Calculated properties

G0W0@r2SCAN gives trigonal TlGeS in P-3m1, No. 164 (start: r²SCAN) a least direct gap by G0W0 from r2SCAN of 0.69 eV and an excess of the least direct gap over the band gap by G0W0 from r2SCAN of 0.00 eV.

DFT-r2SCAN gives monoclinic Zn6Ge5SiAs12 in C2, No. 5 a net magnetic moment of 0.00 μB per atom.

DFT-HSE06 gives monoclinic Mg2Zr2TeO12B2 in C2, No. 5 a calculated band gap of 5.16 eV.

DFT-r2SCAN gives tetragonal GaBeBO4 in I-4, No. 82 a volume of 8.6 Å³ per atom.

DFT-r2SCAN predicts that monoclinic Ti2Cs6O7(110) in P2_1/c, No. 14 has a surface energy of 0.31 J/m².

DFT-r2SCAN gives cubic FeTcV2 in Fm-3m, No. 225 a density of 8.12 g/cm³, an energy above competing phases of 93 meV/atom, a cohesive energy of 5.29 eV/atom and a states at Fermi level of 0.84 per eV per atom.

Boltzmann equation in r2SCAN+U gives triclinic Tm2CuS2O14Te2 in P-1, No. 2 (remark: without scattering by spins) a ratio of the best direction's lattice thermal conductivity to the worst's at 300 K by the Boltzmann equation in r2SCAN+U of 1.66, a lattice thermal conductivity in its worst direction at 300 K by the Boltzmann equation in r2SCAN+U of 1.49 W/(m K) and a mean lattice thermal conductivity in r2SCAN+U at 300 K of 2.00 W/(m K).

DFT-r2SCAN predicts that orthorhombic MgB2C2 in Pnnm, No. 58 has a formation energy of -0.22 eV per atom.

Experimentally, C (Fd-3m) has a volume of 5.67 Å³/atom (diffraction). r2SCANh predicts that BC8 carbon has a volume of 5.5 Å³ per atom.

r2SCAN+rVV10 gives RhH3 in P-3m1 a density of 6.33 g/cm³, a cohesive energy of 3.12 eV/atom and a states at Fermi level of 0.163 per eV per atom.

DFT-r2SCAN gives hexagonal MoSi2N4 in P6_3/mmc, No. 194 a density of 4.73 g/cm³, an energy above competing phases of -58 meV/atom and a cohesive energy of 5.97 eV/atom.

DFT-r2SCAN gives orthorhombic TiCeN2 in Pmmn, No. 59 a largest atomic moment of 0.52 μB, a magnetisation of 0.00 T, a size of the spin polarisation at Fermi level of 0.00 % and a lead of parallel spins over the best other order of -16 meV per magnetic atom.

DFT-r2SCAN predicts that orthorhombic VCaO3(121) in Pnma, No. 62 has a work function of 4.19 eV.

DFT-r2SCAN gives tetragonal PbCs2Si in P-42c, No. 112 a bulk modulus of 11 GPa.

DFT-r2SCAN predicts that hexagonal SnPdNd in P-62m, No. 189 (remark: 4f levels left out) has a calculated band gap of 0.00 eV.

DFT-r2SCAN gives rhombohedral Ga4Pt2Li in R-3m, No. 166 a formation energy of -0.67 eV per atom.